PBE predicts that TiFeH2 (Cmmm) (-0.8% biaxial strain in the (001) plane) has a N(E) within ~0.2 eV of E_F of 0.693 states/eV per atom, a spin polarization ratio near the Fermi energy of -4.02 %, a largest local magnetic moment (spin contribution) of 0.221 Bohr magnetons, a strain energy per atom of 0.595 meV/atom and a mean biaxial stress (tension positive) of -1.862 GPa. MEAM (force field) gives Fe₂Ni₅ (C2/m) an isotropic shear modulus μ (Hill approximation) of 78.59 GPa, a Hill Young's modulus E_H of 205.8 GPa, a ν_VRH of 0.309, a longitudinal wave velocity of the polycrystalline aggregate of 5.786 km s⁻¹, a transverse wave speed c_T in a polycrystalline solid of 3.039 km s⁻¹ and a Debye temperature from elastic constants of 451.0 K. PBEsol0 gives CaCd2As2 (P-3m1) (on the lattice of CaCd2Sb2) a calculated lowest direct band-gap energy E_dir of 0.845 eV. PBE0@PBE gives PbGe₃Si₂N₈ (Pm) ([010] axis strained by -3.6%, remaining dimensions unchanged) a calculated lowest direct band-gap energy E_dir of 3.044 eV. PBE+D3(BJ) predicts that HfZr2S5Se (P3m1) has an enthalpy of formation of -1.64 eV/atom. revPBE+D3 predicts that MgCdZnO3 (P3m1) (+4.5% uniaxial strain along [0001], other dimensions held) has a strain energy per atom of 16.28 meV/atom and a longitudinal stress in uniaxial tension (+) or compression (−) of 8.534 GPa. EAM (force field) gives AgCuAl₂ (R3m) a minimum optical phonon frequency ω_min at the Γ point (imaginary modes negative) of 71.30 cm⁻¹. r²SCAN predicts that TaNbN2 (P3m1) (at 20 GPa) has a volume change of -6.992 %. PBEsol gives nickel (Ni) (Fm3̄m) a C44 of 148.9 GPa and a largest local magnetic moment (spin contribution) of 0.637 Bohr magnetons. In experiments on it, the C44 is 124.7 GPa (single crystal, 293 K, adiabatic) and the ordered moment is 0.6 μB (fcc, for Ni, 0 K, neutron diffraction). PBE predicts that stishovite (silicon dioxide) (P4₂/mnm) has a C33 of 691.5 GPa, a C44 of 229.0 GPa, a ν_VRH of 0.201, a longitudinal wave velocity of the polycrystalline aggregate of 11.42 km s⁻¹, a transverse wave speed c_T in a polycrystalline solid of 6.985 km s⁻¹ and a Debye temperature from elastic constants of 1146 K. Measurements on it find a C33 of 776 GPa (stishovite (rutile structure), 298 K), a C44 of 252 GPa (stishovite (rutile structure), 298 K), a Poisson's ratio of 0.217 (single crystal, Hill average of measured single-crystal constants), a longitudinal speed of sound of 11.92 km/s (stishovite, 300 K), a transverse speed of sound of 7.17 km/s (at room temperature, by ultrasonic measurement, on a sintered polycrystal) and a Debye temperature of 1152 K (stishovite, 298 K). LDA predicts that Ta₂S₅ (Pbam) (remark: doubtful) has a directionally averaged hole effective mass (harmonic mean) of 0.440 m₀. PBEsol predicts that cubic perovskite BZO ([111] axis strained by +1.6%, remaining dimensions unchanged) has a ⟨ε_∞⟩ of 4.919. In the lab, unstrained BaZrO3 (Pm-3m) shows an electronic permittivity of 4. r²SCAN gives CsLuTi₂O₆ (Amm2) (at 6 GPa) an average electron effective mass of 1.45 m₀. PBE+D3(BJ) gives TiSeS (P3̄m1) (uniaxial strain ε = +0.8% along [112̄0]) a lattice parameter a of 3.414 Å, a lattice constant c of 11.38 Å, a calculated density of 4.572 g/cc, a mean nearest-neighbor separation of 2.474 Å, a smallest first-neighbour distance of selenium of 2.527 Å and a largest Se–ligand distance in the first coordination shell of 2.533 Å. MACE-MPA-0 (machine-learned potential) predicts that LaYCuO₄ (Aem2) ((010) in-plane biaxial strain of +2.4%, no out-of-plane cell relaxation) has a strain energy per atom of 13.31 meV/atom and a mean biaxial stress (tension positive) of 6.283 GPa. PBEsol gives ordered Hf₀.₅Ti₀.₅Se₂ (Pc) (remark: doubtful: the gap is so narrow that the bands may be inverted) a directionally averaged hole effective mass (harmonic mean) of 0.793 m₀.